Computed values

Compound & Space group & Case & Method & Remark & Average volume per atom [A^3/atom] & lab value \\
\hline
Y2Pt3PdAl2 & P3m1 & - & PBEsol & - & 18.2 & - \\
V$_{2}$AlC MAX phase & P6$_{3}$/mmc, no. 194 & - & r2SCAN+rVV10 & - & 11.8 & - \\
trigonal K$_{3}$Ta$_{2}$NbO$_{9}$ & P-3m1, no. 164 & - & r2SCAN+D3(BJ)-ATM & - & 12.7 & - \\
Ta4WCr & P4/mmm & - & SevenNet-0 (machine-learned potential) & - & 16.8 & - \\
orthorhombic CaMg & Cmmm, no. 65 & - & SCAN+rVV10 & - & 31.0 & - \\
tetragonal EuPtAgGe$_{2}$ & I-4m2, no. 119 & - & PBEsol+U & not the ground state & 19.8 & - \\
tetragonal Rb$_{2}$TiCl$_{4}$Br$_{2}$ & I4/mmm, no. 139 & - & r2SCAN+rVV10 & - & 28.2 & - \\
tetragonal AuCu$_{2}$PSe$_{4}$ & I-42m, no. 121 & - & PBEsol & - & 21.1 & - \\
rhombohedral CsRbHCl & R3m, no. 160 & - & LDA & - & 31.2 & - \\
orthorhombic RuTi$_{3}$CN & Amm2, no. 38 & - & vdW-DF & - & 12.9 & - \\
Na3VS2Se2 & Cmm2 & - & PET-MAD-S 1.6 (machine-learned potential) & - & 40.9 & - \\
CuHg2InS4 & Cm & - & r2SCAN & - & 23.5 & - \\
MnSnNi10 & C2/m & - & PBEsol & - & 11.2 & - \\
monoclinic Nb$_{3}$Ge$_{5}$As & C2, no. 5 & - & HISS & - & 15.8 & - \\
SnPb2Si5 & Cm & - & HSE06 & - & 26.1 & - \\
trigonal Mg$_{2}$GeO$_{4}$ & P-3m1, no. 164 & - & PBEsol & - & 11.0 & Mg2GeO4 (Fd-3m): volume 10.01 Å³/atom (diffraction) \\
HfCr5Ga2 & P-4m2 & - & r2SCAN & - & 13.2 & - \\
rhombohedral La$_{2}$PbSnO$_{6}$ & R-3, no. 148 & - & PBEsol & - & 15.9 & - \\
PdAgC2 & P63/mmc & - & HSE06 & - & 12.5 & - \\
In2SiO & I-42d & - & HISS & - & 20.8 & - \\
cubic HfRuRhIn & F-43m, no. 216 & - & WC & - & 16.4 & - \\
trigonal Ta$_{5}$ZrC$_{3}$ & P3m1, no. 156 & - & r2SCAN+D3(BJ)-ATM & - & 14.2 & - \\
tetragonal Cd$_{2}$AsI & I-42d, no. 122 & - & SevenNet-0 (machine-learned potential) & - & 35.6 & - \\
cubic CaIn$_{3}$ & Fm-3m, no. 225 & - & MS-B86bl & - & 27.4 & - \\
Na3Tl2Br5 & C2/m & - & BEEF-vdW & - & 33.5 & - \\
BaGe2Te3 & P-3m1 & - & PBEsol & - & 30.7 & - \\
rhombohedral AuInO$_{2}$ & R-3m, no. 166 & - & HSE06 & - & 14.7 & - \\
Al2PSb & R3m & -4.5% biaxial strain in the (10-10) plane & PBEsol & - & 23.2 & - \\
tetragonal LaCuSn$_{3}$ & I4mm, no. 107 & - & vdW-DF-cx & - & 25.1 & - \\
cubic Ni$_{3}$SnN & Pm-3m, no. 221 & - & r2SCAN+rVV10 & - & 11.4 & - \\
tetragonal CsLiZnS$_{2}$ & I-4m2, no. 119 & - & r2SCAN & - & 23.1 & - \\
trigonal RbLiHfF$_{6}$ & P312, no. 149 & - & r2SCAN & - & 17.1 & - \\